Computed values

Within DFT (PBEsol), PtSnO2 (R-3m) (on the lattice of PtCoO2) is found to have an electronic DOS in a window of about ±0.2 eV centered on the Fermi energy of 0.317 states/eV per atom, a direction-averaged Drude plasma frequency of 5.535 eV, an in-plane Drude plasma frequency of 6.101 eV, a free-carrier plasma energy in the c direction of 4.182 eV, a ρ_0λ averaged over transport directions of 10.82 10⁻¹⁶ Ω m² and a basal-plane ρλ of 9.360 10⁻¹⁶ Ω m².
Within DFT (PBEsol), gray antimony (Sb) (ε_biax = +1% in the (0001) plane) (remark: doubtful) is found to have a direction-averaged Drude plasma frequency of 2.733 eV, a ρ_0λ averaged over transport directions of 61.20 10⁻¹⁶ Ω m², a basal-plane ρλ of 52.34 10⁻¹⁶ Ω m² and a ρλ along the c-axis of 92.59 10⁻¹⁶ Ω m².
ilmenite-type magnesium metagermanate (R-3, no. 148) was studied in HSE06@PBE, where its calculated band gap equals 5.72 eV. As measured, MgGeO3 (Pbca) has an optical gap of 5.68 eV (polycrystal, 295 K, diffuse reflectance).
rutile-type iridium(IV) oxide (ε_biax = +0.8% in the (001) plane) was studied in SevenNet-l3i5 (machine-learned potential), where its strain energy per atom equals 1.558 meV per atom and its mean biaxial stress (tension positive) equals 2.802 GPa.
Within DFT (PBEsol), matlockite-type BaFCl is found to have a lowest ω_opt(Γ) (< 0 if imaginary) of 80.22 cm⁻¹, an average κ_L at room temperature of 2.720 W/m·K, an in-plane (⊥ c) lattice thermal conductivity at room temperature of 3.086 W/m·K, a c-axis phonon thermal conductivity κ_ph at room temperature of 1.989 W/m·K and an average lattice thermal conductivity of the isotopically pure crystal at room temperature of 2.733 W/m·K.
Within DFT (PBE), tetragonal NbAs (niobium monoarsenide) (I4_1md, no. 109) (under 10 GPa) is found to have a volume per atom of 16.7 Å³/atom. Experimentally, NbAs (I41md) at ambient pressure has a volume of 17.39 Å³/atom (diffraction).
Within DFT-LDA, calcite CaCO3 (R-3c) (+3% uniaxial strain along [0001]) is found to have a directionally averaged hole effective mass (harmonic mean) of 2.310 m₀.
Within DFT (PBEsol), WIr2Al (P4/mmm) is found to have a ρ_0λ averaged over transport directions of 13.58 10⁻¹⁶ Ω m², a basal-plane ρλ of 13.40 10⁻¹⁶ Ω m², a ρλ along the c-axis of 13.96 10⁻¹⁶ Ω m², a ν_VRH of 0.254, a polycrystalline longitudinal elastic wave velocity v_l of 5.489 km/s and an aggregate shear-wave velocity V_S of 3.153 km/s.
Within r2SCAN meta-GGA, cubic Au2S (digold sulfide) (Pn-3m, no. 224) is found to have a cell length a of 5.276 Å, a mass density of 9.632 g cm⁻³, a nearest-neighbor distance averaged over all atoms of 2.285 Å, a minimum first-shell coordination distance d_min of Au of 2.285 Å and a distance from gold to the furthest atom in its first coordination sphere of 2.285 Å. In experiments on Au2S (Pn-3m), a = 5.02 Å (Cu2O type, metastable compound) and the density is 11 g/cm³ (cubic, 298 K).
tetragonal NbAlC (P4/nmm, no. 129) was studied in PET-MAD-S 1.6 (machine-learned potential) (remark: doubtful: the cell is unstable against strain in DFT), where its Voigt–Reuss–Hill shear modulus equals 88.93 GPa, its VRH Young's modulus equals 230.8 GPa, its elastic stiffness coefficient c11 equals 315.2 GPa, its elastic stiffness coefficient c12 equals 200.8 GPa, its elastic stiffness coefficient c13 equals 124.2 GPa and its elastic stiffness coefficient c33 equals 233.6 GPa.
Within PET-OMAD-S (machine-learned potential), CuPt-ordered InAlP2 (R3m) is found to have a volume per atom of 22.8 Å³/atom.
Within DFT (PBEsol), rocksalt indium(II) telluride (-3% biaxial strain parallel to (111), zero out-of-plane strain) (remark: doubtful) is found to have a strain energy per atom of 18.59 meV per atom.